Calculated properties

vdW-DF-cx run on Nb2WCN2 (space group Ima2) finished: density of states within about 0.4 eV of the Fermi level = 0.133 states/eV per atom
PBE+D3(BJ) run on BiSbTe3 (space group R3m), shear strain of +4.5% between the [11-20] and [1-100] directions finished: energy relative to the unstrained cell = 6.119 meV/atom, shear stress = 1.322 GPa
PBE run on magnesium metaniobate (space group P-421m), uniaxially strained by +2.25% along [110], zero transverse strain finished: energy relative to the unstrained cell = 6.120 meV/atom, uniaxial stress, positive in tension = 7.646 GPa
HSE06@PBE run on cadmium dibromide, sheet finished: calculated smallest direct gap = 4.401 eV
PBEsol run on KLaSiS4 (space group P21/m) finished: volume = 25.1 Å³/atom
PBEsol+D3(BJ) run on magnesium cadmium zinc oxide MgCdZn2O4 (space group Amm2) (remark: doubtful: it includes the strain energy of another functional's geometry) finished: formation energy = -1.59 eV/atom
r2SCAN run on SrPbO3 (space group Cmcm) finished: calculated band gap = 1.08 eV [observed: SrPbO3 (Pnma): band gap 1.76 eV (optical)]
PBEsol run on TaTiC2 (space group P4/mmm), at 5 GPa finished: change in volume = -1.557 %
mBJ run on Sr2HgB2O6 (space group R-3m), lattice fixed to that of Ba2HgB2O6 (remark: doubtful) finished: hole mass (harmonic mean over directions) = 1.883 m_e
PBE run on hafnium tantalum niobium carbide HfTa2Nb2C5 (space group R-3m), (0001) in-plane biaxial strain of -3% finished: volume = 11.0 Å³/atom
PBE run on ytterbium titanium tungsten oxide YbTiWO6 (space group P4mm) finished: volume = 13.1 Å³/atom
PET-MAD-S 1.6 (machine-learned potential) run on ordered InP0.6As0.4 (space group R3m) finished: formation energy = -0.37 eV/atom
PBE run on Si2GeP4 (space group P21/m) finished: mean distance from the P site to its 3 nearest neighbours = 2.300 Å
GFN1-xTB (tight binding) run on 4H-carborundum finished: electron effective mass = 0.54 m_e [observed: electron mass 0.4 m_e (4H, per valley with 3 valleys, used for Richardson constant on (0001))]
PBEsol run on TiMoCSn (space group Pmm2) finished: longest distance from Mo to its first shell of neighbours = 1.967 Å
HSE06@PBE run on GaAlN2 (space group P3m1), -1% biaxial strain in the (0001) plane finished: calculated band gap = 4.13 eV
mBJ run on magnesium zinc telluride MgZn2Te3 (space group Imm2) finished: calculated band gap = 2.88 eV
PBE run on ordered Zr0.75Ti0.25N (space group R-3m), shear strain of +3.6% between the [1-100] and [0001] directions finished: density of states within about 0.2 eV of the Fermi level = 0.359 states/eV per atom, energy relative to the unstrained cell = 8.329 meV/atom, shear stress = 6.378 GPa
LAK run on calcium zinc antimonide CaZn2Sb2 (space group P-3m1) finished: calculated smallest direct gap = 0.245 eV [observed: band gap 0.26 eV (polycrystal, thermal gap from the Seebeck maximum)]
MACE-MPA-0 (machine-learned potential) run on TiMoRu2 (space group P4/mmm) finished: elastic constant C44 = 107.7 GPa, Poisson's ratio (Hill average) = 0.322, longitudinal speed of sound in a polycrystal = 6.365 km/s, transverse speed of sound in a polycrystal = 3.259 km/s, elastic Debye temperature = 445.5 K
LDA run on nickel monoaluminide (space group R-3m) finished: density = 5.989 g/cm³, mean distance to the nearest neighbour = 2.457 Å, lattice constant a = 2.681 Å, lattice constant c = 11.45 Å, mean distance from the Al site to its 12 nearest neighbours = 2.569 Å [observed: NiAl (Pm-3m): density 5.86 g/cm³]
PBEsol run on pyrite-type magnesium ditelluride, (111) in-plane biaxial strain of +3% (remark: doubtful) finished: electron effective mass = 0.48 m_e
PBE run on CdZnSSe (space group P3m1), 4 GPa finished: volume = 23.3 Å³/atom
PBE run on aluminum niobium vanadium nitride AlNb4VN6 (space group P3m1) finished: calculated band gap = 0.00 eV
PBE run on tantalum monoarsenide (space group I41md), (001) in-plane biaxial strain of -2.25% finished: lowest optical phonon at the zone centre (negative if imaginary) = 121.9 cm⁻¹
WC run on ordered Sc0.5In0.5N (space group C2/m) finished: electron effective mass = 0.23 m_e
PBEsol run on ferroelectric lithium metatantalate (remark: doubtful: the k-points may have missed a band edge, or a crossing of bands) finished: hole mass (harmonic mean over directions) = 1.803 m_e
mBJ run on SnGeSTe (space group Cm) finished: calculated smallest direct gap = 0.756 eV
LDA run on calcium bismuth selenide Ca2Bi2Se5 (space group P-3m1) finished: volume = 26.2 Å³/atom
MACE-MPA-0 (machine-learned potential) run on rubidium thallium bismuth oxide RbTlBi2O4 (space group C2), under uniaxial strain of +1% in the [100] direction finished: energy relative to the unstrained cell = 0.695 meV/atom, uniaxial stress, positive in tension = 0.208 GPa
HSE03 run on manganosite (manganous oxide) (remark: not the ground state) finished: largest spin moment on one atom = 4.557 μB [observed: ordered moment 5 μB (for Mn, neutron diffraction)]
PET-OMat-S (machine-learned potential) run on VFeO3 (space group R3) finished: volume = 10.6 Å³/atom